First-principles data

cubic Cu2Li [Fd-3m], (211) surface by r²SCAN -> surface energy 1.28 J/m²
cubic AuNi6La12 [Im-3] by r²SCAN -> bulk modulus 42 GPa
tetragonal In4NiMg [I4/mcm], (001) surface, spin polarization neglected by r²SCAN -> surface energy 0.66 J/m²
rhombohedral WNb2Ba4O12 [R3m] by r²SCAN+rVV10 -> bulk modulus 124 GPa
ZnSb2O6 [P42/mnm] by r²SCAN -> volume 11.4 Å³ per atom; vs lab value: volume 11.19 Å³/atom (diffraction)
Ta2Ir3B5 [Imm2] by r²SCAN -> density 15.04 g/cm³, energy above competing phases 55 meV/atom, cohesive energy 7.36 eV/atom, states at Fermi level 0.25 per eV per atom
orthorhombic Pt5Sc6 [Immm] by r²SCAN+rVV10 -> formation energy -1.20 eV per atom
hexagonal Ag3MgCa2 [P6_3/mmc] by r²SCAN -> bulk modulus 50 GPa
tetragonal Al4Co2Mn [I4/mmm] by r²SCAN -> mean surface energy of the equilibrium shape 1.72 J/m², share of the equilibrium shape on its main form of face 40 %, flatness of the equilibrium shape 1.216, elongation of the equilibrium shape 1, sphericity of the equilibrium shape 0.92, formation energy of a 5 nm particle -0.228 eV per atom
orthorhombic Al2PbS4 [Cccm] by r²SCAN -> formation energy -1.12 eV per atom
ScInSe2 [R-3m], (0001) surface by r²SCAN+rVV10 -> ionization energy 4.33 eV
α-V2CoO6 [C2/m], (11-2) surface by r²SCAN+U+rVV10 -> surface energy 1.13 J/m²
TiMo3As4 [Pm], (10-1) surface by r²SCAN (remark: on the first side of (10−1), O next to Ti, H to As) -> energy of H2O's fragments side by side in r2SCAN -1.36 eV
monoclinic V4TlO8 [Cm] by HSE06 -> volume 11.3 Å³ per atom
brucite MgO2H2, (0001) surface by r²SCAN+rVV10 -> surface energy 0.30 J/m²
Hf2NiAl3 [R-3m], species: O2 by r²SCAN -> energy given off on taking up O2 11.08 eV per molecule, mass that the first step takes up as O2 4.3 %